First-principles data

MgYCu4 in F-43m by PBEsol => mean atomic volume 15.0 Å3/atom
In₃Zn₃Pt₂PdZr₃ in Imm2, no. 44, at 5 GPa by PBEsol => mean atomic volume 16.9 Å3/atom
zirconium nickel copper silicide ZrNiCuSi₂ in I-4m2, no. 119, +1.2% uniaxial strain along [100] by LDA => mean atomic volume 13.4 Å3/atom
intermetallic SrCaAu₂Zn in Imm2, no. 44 by r2SCAN+SOC => mean atomic volume 24.3 Å3/atom
intermetallic Zr₃Pd₄Bi₄ in I-42m, no. 121 by r²SCAN => mean atomic volume 24.3 Å3/atom
NbZrSe₂Te₂ in P2/m, no. 10 by vdW-DF3-opt2 => mean atomic volume 25.5 Å3/atom
trigonal Se in P3₁21, no. 152, -2.25% biaxial strain in the (10-10) plane by rVV10 => mean atomic volume 26.4 Å3/atom [lab value: unstrained Se (P3121): volume 26.10 Å³/atom (diffraction)]
VCoGe in F-43m by optB86b-vdW => mean atomic volume 13.8 Å3/atom